DFT results

Formula; Space group; System; Method; Remark; Result; experimental value
YSc2Pd3; P4/mmm; -; DFT (PBEsol); -; "bulk resistivity × MFP, basal plane 8.839 10⁻¹⁶ Ω m²; c-axis resistivity scaling figure of merit (ρ_0λ) 9.152 10⁻¹⁶ Ω m²; polycrystalline Poisson's ratio ν (Hill average) 0.349; polycrystalline P-wave velocity 4.708 km s⁻¹; transverse elastic wave velocity in the polycrystal 2.265 km s⁻¹; elastic-constant Debye temperature T_D 286.6 K"; -
FeGa2Si (iron gallium silicide); P6_3/mmc; -; PET-OMat-S (machine-learned potential); doubtful: the cell is unstable against strain in DFT; "Hill shear modulus 33.79 GPa; VRH Young's modulus 92.68 GPa; single-crystal elastic constant C11 193.9 GPa; single-crystal elastic constant C12 160.8 GPa; single-crystal elastic constant C13 47.93 GPa; single-crystal elastic constant C33 200.3 GPa"; -
CuAcTeO6; P312; -; mBEEF; -; largest local magnetic moment (spin contribution) 0.991 μ_B; -
Mg3ZnSi2 (magnesium zinc silicide); Pn-3m; -; HISS; -; cell volume per atom 20 Å^3/atom; -
intermetallic Sc3Cu2Zn; P4/mmm; -; hybrid DFT (HSE06); -; K_0 84 GPa; -
intermetallic BaLi3; Pmmm; -; DFT (r2SCAN); -; cell volume per atom 32 Å^3/atom; -
TaSiP; P4/nmm; -; hybrid DFT (HSE06); -; theoretical band gap E_g 0.0 eV; -
CdIn2S4; I-42m; -; PET-MAD-S 1.6 (machine-learned potential); -; cell volume per atom 26 Å^3/atom; CdIn2S4 (Fd-3m): volume 22.48 Å³/atom (diffraction)
AlIn3Sn2S2 (aluminum indium tin sulfide); C2; -; hybrid DFT (HSE06); -; theoretical band gap E_g 0.5 eV; -
intermetallic Ru3Al; Fm-3m; -; TM; -; total magnetic moment per atom 0.3 Bohr magnetons per atom; -
intermetallic Zn2LaPtGa; I4mm; -; AM05; doubtful: it includes the strain energy of another functional's geometry; ΔH_f -0.6 eV per atom; -
intermetallic SrLa2Zn3; P4/mmm; -; DFT (r2SCAN); -; theoretical band gap E_g 0.0 eV; -
TaCo3Zn2; P4/mmm; -; DFT (PBEsol); -; lowest optical phonon frequency at Γ (imaginary shown as negative) 103.0 cm⁻¹; -
Ga2Al2AsSb3; R3m; -; MACE-MPA-0 (machine-learned potential); without LO-TO splitting; maximum zone-center phonon frequency (no LO-TO splitting) 324 cm⁻¹; -
intermetallic Ti2PdNi3Al2; P-4m2; -; DFT (r2SCAN); -; ΔH_f -0.7 eV per atom; -
ZnMgSeS; Cc; -; hybrid DFT (HSE06); -; theoretical band gap E_g 3.4 eV; -
CoCu2In2; P3m1; at 16 GPa; hybrid DFT (HSE06); -; "near-Fermi-level density of states (DOS, window half-width ≈ 0.2 eV) 0.222 states/eV per atom; largest local magnetic moment (spin contribution) 1.794 μ_B"; -
intermetallic RhSn2; Fm-3m; (001)-plane biaxial strain: +2%; hybrid DFT (HSE06); without LO-TO splitting; maximum zone-center phonon frequency (no LO-TO splitting) 158 cm⁻¹; -
ZnCaOS; P6_3mc; uniaxial strain ε = +1.5% along [11-20]; DFT (PBEsol); -; "lowest optical phonon frequency at Γ (imaginary shown as negative) 66.08 cm⁻¹; average high-frequency dielectric constant 4.947; directionally averaged long-wavelength refractive index 2.224"; -
NaCu2PSe2S2; Fmm2; -; r2SCAN+D3(BJ); -; electron effective mass 1.38 m₀; -
CdZnS2 (cadmium zinc sulfide); R3m; -; Stillinger-Weber (force field); without LO-TO splitting; maximum zone-center phonon frequency (no LO-TO splitting) 450 cm⁻¹; -
ScAuTe2 (scandium gold telluride); R-3m; -; SevenNet-0 (machine-learned potential); -; ΔH_f -0.8 eV per atom; -
Sn3SiGe4; Cm; -; PET-OMat-S (machine-learned potential); without LO-TO splitting; maximum zone-center phonon frequency (no LO-TO splitting) 320 cm⁻¹; -
intermetallic V5Ga; Cmmm; -; DFT (LDA); -; cell volume per atom 13 Å^3/atom; -